Computed values

[PBE+D3(BJ)] Ba₂AgSb (110) surface in Fm3̄m, #225, 8.9 Å thick film: ionization energy = 2.36 eV
[DFT (PBE)] TiWTaC₃ in Pm, #6, neutral vacant Ta site (site 1 of 2), 24-site supercell, all Δμ = 0 relative to the elemental phases: formation energy = 4.30 eV
[DFT (PBEsol)] CrAsBr in R3m, #160, neutral C interstitial, 24-atom supercell (remark: doubtful): largest spin moment on one atom = 2.705 μB
[DFT (PBEsol)] ScSi₂NbTe₈ in Cm, #8: density = 6.207 g/cm³, mean distance to the nearest neighbour = 2.681 Å, lattice constant a = 15.87 Å, lattice constant b = 3.819 Å, lattice constant c = 10.73 Å, β of the conventional cell = 90.24 °
[MS2] LuScOs₄ in P6₃mc, #186 (remark: doubtful: it includes the strain energy of another functional's geometry): formation energy = -0.31 eV/atom
[PET-OMat-S (machine-learned potential)] Li2Ag2Sn2Sb3As in Fmm2: bulk modulus = 40 GPa
[r2SCAN meta-GGA] ordered W₀.₅Mo₀.₅N in Imm2, #44, neutral native N interstitial, 32-atom supercell: density of states within about 0.4 eV of the Fermi level = 0.440 states/eV per atom
[PBE+D3(BJ)] SnPt2Se6 in C2/m: volume = 22.8 Å³/atom
[revTPSS] MoReS₂Te₂ in Imm2, #44: density of states within about 0.4 eV of the Fermi level = 0.391 states/eV per atom
[r²SCAN+D3(BJ)] tellurantimony (antimony telluride), Mg replacing Sb, 1 out of 14: lattice constant a = 4.259 Å, lattice constant c = 31.00 Å, mean distance from the doped site to its 6 nearest neighbours = 2.979 Å, change in volume per atom = -1.748 %
[DFT (PBEsol)] ordered Mg₀.₂₅Zn₀.₇₅O in P4̄3m, #215: shear modulus (Hill average) = 40.93 GPa, Young's modulus (Hill average) = 111.8 GPa, energy of mixing from ZnO and MgO in the F-43m structure = -9.119 meV/atom
[SevenNet-l3i5 (machine-learned potential)] WZ indium arsenide (112̄0) surface, 4.4 Å thick film: surface energy = 0.37 J/m2; vs measured: InAs (F-43m): surface energy 0.43 J/m² (single crystal, (110) face, indentation)
[r²SCAN+D3(BJ)] tetradymite-type Bi₂SeTe₂ in R3̄m, #166, sheet, 1-layer slab: ionization energy = 5.63 eV
[DFT (PBE)] ordered TaAs₀.₅P₀.₅ (010) surface in Imm2, #44, 6.8 Å thick film: surface energy = 2.41 J/m2
[DFT (PBEsol)] lithium bromide (LiBr), (001) film, thickness t ≈ 14 Å: ionization energy = 6.58 eV
[PET-MAD-S 1.6 (machine-learned potential)] SnPtSSe₃ in Pm, #6, sheet, 1-layer slab (remark: doubtful: it includes the strain energy of another functional's geometry): formation energy = -0.42 eV/atom
[DFT (PBE)] HfTiB2 in P21/m, neutral B interstitial, 32-atom cell: largest shift of a host atom = 0.405 Å
[DFT (PBEsol)] ordered GeS₀.₂₅Se₀.₇₅ in Pm, #6 (remark: doubtful): mean electron effective mass = 0.27 m_e
[PBE+D3(BJ)] SnGe in R-3m, (0001) surface, 21.2 Å film, hydrogen-capped (remark: doubtful: it includes the strain energy of another functional's geometry): surface energy relative to the bulk and H2 molecules = 0.597 J/m²
[DFT-LDA] 2H-vanadium disulfide in P6₃/mmc, #194, sheet, 3L: net magnetic moment = 0.22 μB/atom
[DFT-LDA] BaAlSi (112̄0) surface in P6̄m2, #187, 10.7 Å thick film: work function = 3.29 eV
[DFT (PBE)] 1T-chromium ditelluride, sheet, 2L: density of states within about 0.2 eV of the Fermi level = 0.621 states/eV per atom, spin polarisation near the Fermi level = 47.27 %, largest spin moment on one atom = 2.782 μB
[DFT (PBEsol)] GeSe, sheet: electron affinity = 3.45 eV
[DFT (PBEsol)] ZrTaC₂ in R3̄m, #166: formation energy = -0.85 eV/atom
[SevenNet-l3i5 (machine-learned potential)] cubic antiperovskite Ca₃GeO in Pm3̄m, #221: volume = 21.3 Å³/atom; vs measured: volume 21.14 Å³/atom (diffraction)
[DFT (PBE)] NaHg₂ in P6/mmm, #191: density of states within about 0.2 eV of the Fermi level = 0.341 states/eV per atom, mean Fermi velocity = 9.471 10⁵ m/s
[rSCAN] hexagonal-diamond Ge in P63/mmc, (0001) surface, 6.7 Å film, hydrogen-capped: electron affinity = 4.11 eV
[DFT (PBEsol)] orthorhombic platinum silicide (001) surface, 5.9 Å thick film: mean distance to the nearest neighbour = 2.405 Å, distance between the film's outermost nuclei = 4.838 Å, shortest distance between two atoms = 2.382 Å
[PET-OMat-S (machine-learned potential)] InVO₃ in R3̄, #148: bulk modulus = 17 GPa
[r2SCAN meta-GGA] ordered Sn₀.₁Si₀.₄Ge₀.₅ in R3m, #160, neutral vacant Si site (site 1 of 4), 30-atom supercell: density of states within about 0.4 eV of the Fermi level = 0.190 states/eV per atom
[DFT-LDA] In₂AlP₂As (010) surface in Cm, #8, 10.3 Å thick film: calculated band gap = 1.02 eV
[rev-vdW-DF2] HfVSe₄ in C2/m, #12, sheet, 1-layer slab: work function = 5.57 eV